{"compound": "CdCr2S4 thiospinel", "method": "HSE03", "maximum local spin moment [μB]": 3.044, "lab value": "ordered moment 3 μB (normal cubic spinel, single crystal, for Cr, 2 K, SQUID magnetometry)"}
{"compound": "Mg3VNi4", "space_group": "R-3m", "system": "-1.6% uniaxial strain along [11-20]", "method": "r2SCAN", "unit-cell parameter c [angstrom]": 20.63, "mass per unit volume [g/cm3]": 5.694, "⟨dNN⟩ [angstrom]": 2.476, "shortest Ni–neighbor distance in the first coordination shell [angstrom]": 2.411, "maximum first-shell bond length around nickel [angstrom]": 2.998, "mean transverse strain ε_trans [%]": 0.524}
{"compound": "RbLiTeBr4Cl2", "space_group": "C2", "method": "PBEsol", "elastic Debye temperature θD [K]": 121.4}
{"compound": "Ti2Cr3 intermetallic", "space_group": "I4/mmm", "method": "r2SCAN", "density of states within about 0.2 eV of the Fermi energy [states/eV per atom]": 1.386}
{"compound": "HfSi4C4Sn", "space_group": "Cm", "system": "-1.5% biaxial strain in the (001) plane", "method": "GAM", "computed band gap [eV]": 0.00}
{"compound": "RbCrSe2O8", "space_group": "P-3", "method": "PBEsol", "volume per atom [Å^3/atom]": 15.2}
{"compound": "barium titanium oxide Ba2TiO4", "space_group": "I4/mmm", "method": "PBEsol", "harmonic average of the effective mass of holes over crystal directions [m_e]": 1.252}
{"compound": "nickel telluride Ni3Te4", "space_group": "R-3m", "system": "at 10 GPa", "method": "PBEsol", "computed band gap [eV]": 0.00}
{"compound": "Zn4Hg3Se3Te4", "space_group": "R3m", "method": "SevenNet-0 (machine-learned potential)", "formation energy [eV per atom]": -0.39}
{"compound": "Hf3TaBi2As2", "space_group": "P3m1", "system": "on the lattice of Hf3ZrBi2As2", "method": "r2SCAN", "computed band gap [eV]": 0.00}
{"compound": "L12 Ni3Sn", "space_group": "Pm-3m", "system": "+2.4% [001] uniaxial strain, lateral dimensions fixed", "method": "LDA", "average Fermi velocity [10⁵ m/s]": 1.420}
{"compound": "hcp Mg", "system": "biaxial ε∥ = +2%, (0001) plane", "method": "r2SCAN", "remark": "doubtful", "density of states within about 0.2 eV of the Fermi energy [states/eV per atom]": 0.354}
{"compound": "HfZr2STe5", "space_group": "Cm", "system": "biaxial ε∥ = +0.5%, (001) plane", "method": "LDA", "density of states within about 0.2 eV of the Fermi energy [states/eV per atom]": 0.243}
{"compound": "MgSiO3 post-perovskite", "space_group": "Cmcm", "system": "at 3 GPa", "method": "TASK", "median energy of optical excitations [eV]": 16.62}
{"compound": "tantalum iridium ruthenium carbide Ta2Ir5RuC4", "space_group": "I4/mmm", "method": "TM", "density of states within about 0.4 eV of the Fermi energy [states/eV per atom]": 0.407}
{"compound": "terbium platinum carbide TbPtC2", "space_group": "Amm2", "system": "uniaxially strained by +1% along [100]", "method": "PBEsol", "maximum first-shell bond length around carbon [angstrom]": 1.372, "mean transverse strain ε_trans [%]": -0.101}